Computed values

r2SCAN gives hexagonal NbB2 (uniaxial strain ∥ [0001]: +1%, transverse dimensions constant) a resistivity times mean free path, ρλ (in the basal plane) of 6.025 10⁻¹⁶ Ω m², a resistivity times mean free path, ρλ (along c) of 5.942 10⁻¹⁶ Ω m², an energy relative to the unstrained cell of 1.197 meV/atom and a uniaxial stress, positive in tension of 4.257 GPa. LDA gives B1 CdO a Poisson's ratio (Hill average) of 0.358, a longitudinal speed of sound in a polycrystal of 5.219 km/s, a transverse speed of sound in a polycrystal of 2.455 km/s and an elastic Debye temperature of 354.0 K. Measurements on it find a Debye temperature of 255 K (NaCl structure, diffraction, divalent-ion scattering factors, X-ray Debye-Waller factors). PET-OMat-S (machine-learned potential) gives SrCP2 in R-3m an elastic constant C11 of 30.17 GPa, an elastic constant C12 of 20.96 GPa, an elastic constant C13 of 21.67 GPa, an elastic constant C33 of 40.23 GPa and an elastic constant C44 of 0.42 GPa. HSE06@PBE predicts that lithium iodide (LiI) in Fm-3m, No. 225 (-0.75% (001) biaxial strain) has a calculated smallest direct gap of 5.485 eV. When unstrained LiI (rock salt, Fm-3m) is measured, the band gap is 6.1 eV (mostly low-temperature values). PBEsol gives HfZrCO in P4/mmm, No. 123 a bulk modulus of 242 GPa. PBEsol predicts that intermetallic RhCuAl2 in P4/mmm, No. 123 has a density of states within about 0.2 eV of the Fermi level of 0.294 states/eV per atom, a mean Fermi velocity of 7.133 10⁵ m/s, a shear modulus (Hill average) of 72.82 GPa, a Young's modulus (Hill average) of 190.7 GPa, an elastic constant C11 of 229.0 GPa and an elastic constant C12 of 132.7 GPa. PBE+rVV10L gives Ti2RuAl in P3m1 a volume of 15.8 Å³/atom. SCAN gives Mo in Im-3m, No. 229 a volume of 15.6 Å³/atom. Experiment gives it a volume of 15.59 Å³/atom (diffraction). MS2 gives CsAu3S2 in P-3m1 a calculated band gap of 2.15 eV. PBE gives intermetallic NbRuAl2 in I-4m2, No. 119 a density of states within about 0.2 eV of the Fermi level of 0.544 states/eV per atom and a mean Fermi velocity of 3.662 10⁵ m/s. MACE-MPA-0 (machine-learned potential) gives rock-salt ZrC in Fm-3m (+3% uniaxial strain along [110]) an energy relative to the unstrained cell of 15.38 meV/atom and a uniaxial stress, positive in tension of 11.86 GPa. PBE predicts that zincblende Si0.5Ge0.5 (-0.5% (001) biaxial strain) has a volume of 22.0 Å³/atom. r2SCAN predicts that θ-TaN has a density of states within about 0.2 eV of the Fermi level of 0.028 states/eV per atom. PW91+SOC predicts that intermetallic AgAl3 in I4/mmm, No. 139 has a calculated band gap of 0.00 eV. PBEsol gives lutetium titanium nitride (Lu3TiN4) in Pm-3m, No. 221 a transverse speed of sound in a polycrystal of 3.919 km/s and an elastic Debye temperature of 560.5 K. PBEsol gives fcc Ti (at 12 GPa) a volume of 15.3 Å³/atom. As measured, Ti (P63/mmc) at ambient pressure has a volume of 17.64 Å³/atom (diffraction). EAM (force field) gives B2 TaMo (at the lattice parameters of WMo) (remark: without LO-TO splitting) a top optical phonon of 193 cm-1. PBEsol gives hcp Zn in P63/mmc, No. 194 (+3% (11-20) biaxial strain) a volume of 15.0 Å³/atom. When unstrained Zn (P63/mmc) is measured, the volume is 15.21 Å³/atom (diffraction). LDA predicts that half-Heusler TiRhSb has a mean electron mass of 0.61 m_e. PBEsol gives ordered In0.5Ga0.5Te in P4/mmm, No. 123 a bulk modulus of 52 GPa. PBE predicts that hafnium zirconium titanium nitride (HfZrTiN3) in I4mm, No. 107 (remark: doubtful: it includes the strain energy of another functional's geometry) has an energy of formation of -1.71 eV/atom. AM05 predicts that 2H-ScCuO2 in P63/mmc has a mean electron mass of 1.04 m_e. PET-OMat-S (machine-learned potential) predicts that NaSbF6 in Fm-3m, No. 225 (at 2.5 GPa) has a volume of 17.5 Å³/atom. Measurements on NaSbF6 (Fm-3m) at ambient pressure find a volume of 17.13 Å³/atom (diffraction). SevenNet-l3i5 (machine-learned potential) predicts that ZrSiC2 in R3m, No. 160 has an energy of formation of 0.08 eV/atom. r2SCAN gives intermetallic WV2 in Fd-3m, No. 227 a density of states within about 0.2 eV of the Fermi level of 0.501 states/eV per atom, a shear modulus (Hill average) of 99.86 GPa, a Young's modulus (Hill average) of 264.2 GPa, an elastic constant C11 of 390.1 GPa, an elastic constant C12 of 177.7 GPa and an elastic constant C44 of 95.83 GPa. PET-OMAD-S (machine-learned potential) predicts that AlIn2P2As in I-4m2 has a volume of 24.5 Å³/atom. PBEsol predicts that Ga3NP2 in Imm2, No. 44 has a lattice constant a of 3.623 Å, a lattice constant b of 10.93 Å, a lattice constant c of 5.083 Å, a density of 4.705 g/cm³ and a mean distance to the nearest neighbour of 2.096 Å. PET-OMat-S+D3(BJ) (machine-learned potential) predicts that tetragonal GeO2 (-0.75% (001) biaxial strain) has an energy relative to the unstrained cell of 1.185 meV/atom and a mean in-plane stress, positive in tension of -2.682 GPa. PBE0 predicts that GaAl2N3 in P3m1 has a calculated band gap of 5.00 eV. In experiments on GaAl2N3 (alloy, P63mc), the band gap is 4.87 eV (film, optical transmittance and reflectance). PBEsol predicts that ordered Mg0.5Zn0.5O in P4/mmm, No. 123 (+1.2% (001) biaxial strain) has a calculated smallest direct gap of 2.755 eV. As measured, Mg0.5Zn0.5O (alloy, P63mc) has a band gap of 4.5 eV (film). r2SCAN gives AlB2-type ZrB2 in P6/mmm, No. 191 (-0.5% (10-10) biaxial strain) a phonon-limited resistivity at 300 K of 5.0 μΩ cm. In experiments on unstrained ZrB2 (AlB2 type, P6/mmm), the resistivity is 9.2 μΩ cm (293 K). PBE predicts that B2 ZrRu in Pm-3m (+1.5% biaxial strain in the (001) plane) has a volume of 17.8 Å³/atom. As measured, unstrained ZrRu (Pm-3m) has a volume of 17.16 Å³/atom (diffraction).